According to r²SCAN+U, CrIn3O6 (space group P21/c, No. 14) has a V/N of 11.4 Å³/atom. At the r²SCAN level, Zn23Zr6As (space group Fm-3m, No. 225) shows a V/N of 15.4 Å³/atom. According to r²SCAN, Zn2Mo (space group Fd-3m, No. 227) has a V/N of 13.7 Å³/atom. Experimentally, CsBC2F8 (P21/m) has a volume of 15.45 Å³/atom (diffraction). According to r²SCAN, CsBC2F8 (space group P21/m, No. 11) has a V/N of 15.0 Å³/atom. At the r²SCAN+rVV10 level, AcTbNa2Se4 (space group P2/m, No. 10) shows a V/N of 27.7 Å³/atom. At the r²SCAN+rVV10 level, UPaSb4 (space group P4mm, No. 99) shows a V/N of 27.3 Å³/atom. At the r²SCAN+rVV10 level, K3Ce2ThSe6 (space group C2/m) shows a V/N of 30.8 Å³/atom. According to r²SCAN, CuPt12Fe3 (space group P4/mmm, No. 123) has a V/N of 14.6 Å³/atom.